| Compound | Symmetry | Theory | Result | experiment |
|---|---|---|---|---|
| Y3Co2Al5 | P4/mbm | r²SCAN | maximum integrated spin magnetization within an atomic sphere 0.67 Bohr magnetons; mean spin splitting ⟨ΔEs⟩ of the filled bands (topmost 1 eV) 0.027 eV; avg. spin splitting (CBM to CBM + 1 eV) 0.028 eV | - |
| Ti2NiB2 | Cmmm | r²SCAN | maximum integrated spin magnetization within an atomic sphere 0.23 Bohr magnetons | - |
| LaCrSi2 | Cmcm | r²SCAN | maximum integrated spin magnetization within an atomic sphere 3.17 Bohr magnetons | - |
| K2CrP2S7 | C2/m | r2SCAN+rVV10 | maximum integrated spin magnetization within an atomic sphere 2.73 Bohr magnetons | - |
| Ba2Ag2CoO2Se2 | I4/mmm | r²SCAN | maximum integrated spin magnetization within an atomic sphere 2.43 Bohr magnetons | ordered moment = 3.97 μB (for Co, 5 K, powder neutron diffraction) |
| Co-1212 (Sr2YCu2CoO7) | - | r2SCAN+U | maximum integrated spin magnetization within an atomic sphere 2.75 Bohr magnetons; mean spin splitting ⟨ΔEs⟩ of the filled bands (topmost 1 eV) 0.018 eV; avg. spin splitting (CBM to CBM + 1 eV) 0.002 eV; energy difference E_non-AM − EAM between the most stable non-altermagnetic and altermagnetic orders 2.6 meV per magnetic atom | - |
| Rb3Ag2NpBr9 | P-3m1 | r2SCAN+U | maximum integrated spin magnetization within an atomic sphere 3.07 Bohr magnetons | - |
| copper molybdate-III | - | r²SCAN | maximum integrated spin magnetization within an atomic sphere 0.65 Bohr magnetons | - |